First-principles data

ordered W0.25Mo0.75S2 (space group Imm2) by GFN1-xTB (tight binding) (remark: doubtful: it relaxed to a cell whose proportions differ from the given one's by over 8%) -> average electron effective mass 0.83 m_0
Cs2Ge2Cl3Br3 (space group P-4m2) by PBE -> average volume per atom 33.1 Å³ per atom
ordered Mg0.4Cd0.2Zn0.4O (space group R3m), R3m site ordering, fraction of unlike pairs = 20% by PBE -> calculated band gap Eg 0.65 eV
Mn3BN3 (space group P4/mmm) by PBEsol -> unit-cell parameter a 2.921 angstrom, unit-cell edge length c 6.835 angstrom, ρ 6.197 g/cm^3, ⟨dNN⟩ 1.761 angstrom
Ni3PdGe2Si2 (space group Pm) by PBEsol -> unit-cell parameter a 5.383 angstrom, b 3.387 angstrom, unit-cell edge length c 5.780 angstrom, ρ 7.625 g/cm^3, ⟨dNN⟩ 2.335 angstrom, lattice angle β of the conventional cell 90.09 degrees
SbPbO2 (space group P63/mmc) by LDA -> electronic DOS in a window of about ±0.2 eV centered on the Fermi energy 0.321 states/eV per atom
HfZr3O8 (space group Pmm2), -0.8% biaxial strain in the (100) plane by PBE -> average volume per atom 11.4 Å³ per atom
fluorite-type Sn2Pt by AM05 -> average volume per atom 22.3 Å³ per atom; vs measured: volume = 22.19 Å³/atom (diffraction)
3C-carborundum (space group F-43m) by PW91 -> average volume per atom 10.5 Å³ per atom; vs measured: volume = 10.35 Å³/atom (diffraction)
ZnCu (space group Pm-3m), lattice parameters set to AuZn values by PBE (remark: without LO-TO splitting) -> highest optical phonon frequency at Γ 102 cm^-1
C40 chromium disilicide, P = 3 GPa by PBE -> volumetric strain -1.470 %
AuCu3-type Sn3Y (space group Pm-3m), uniaxial [111] strain of -2.4% by PBEsol (remark: doubtful) -> electronic DOS in a window of about ±0.2 eV centered on the Fermi energy 0.484 states/eV per atom
TiMoGe (space group P-62m) by PET-OMat-S (machine-learned potential) -> E_form -0.42 eV/atom
boron antimonide (BSb) (space group F-43m) by PBEsol -> calculated min. direct gap 2.691 eV
diniobium pentoxide (Nb2O5) (space group I4/mmm) by PBEsol -> calculated min. direct gap 0.995 eV; vs measured: Nb2O5 (orthorhombic, Pbam): band gap = 3.5 eV
Mn2Ti (space group P63/mmc) by PBEsol -> electronic DOS in a window of about ±0.4 eV centered on the Fermi energy 1.293 states/eV per atom
SnGaCu (space group I4mm) by PBE -> average volume per atom 19.1 Å³ per atom
ordered In0.5Ga0.5N (space group P-4m2) by PBEsol -> average volume per atom 13.3 Å³ per atom
MoVS2Se2 (space group P3m1), -2.4% biaxial strain in the (0001) plane by LDA (remark: doubtful: the average over energy may be far from the value at the Fermi level itself, and can even change the other way) -> electronic DOS in a window of about ±0.2 eV centered on the Fermi energy 0.454 states/eV per atom, spin polarisation in the vicinity of the Fermi level -8.58 %
FeOCl-type zirconium nitride bromide, -1.6% biaxial strain parallel to (001) by r2SCAN+D3(BJ) -> average electron effective mass 0.54 m_0
zinc-blende AlP (space group F-43m) by PW91 -> average volume per atom 21.1 Å³ per atom
Zr2HfO6 (space group I4/mmm), P = 1.5 GPa by PBE -> unit-cell parameter a 3.604 angstrom, unit-cell edge length c 15.29 angstrom, ρ 7.642 g/cm^3, ⟨dNN⟩ 2.204 angstrom, shortest O nearest-neighbour distance 2.200 angstrom, distance from oxygen to the furthest atom in its first coordination sphere 2.211 angstrom
CrY2CaO6 (space group R-3), -1% biaxial strain parallel to (0001) by PBEsol -> electronic DOS in a window of about ±0.2 eV centered on the Fermi energy 0.560 states/eV per atom, spin polarisation in the vicinity of the Fermi level 100 %, largest on-site spin moment 1.854 μ_B, strain-induced change in total energy 2.964 meV/atom, average in-plane stress (tensile positive) -3.619 GPa
ordered Al2Mg0.5Zn0.5O4 (space group F-43m), +2% biaxial strain parallel to (111) by HSE06@PBE -> calculated min. direct gap 5.700 eV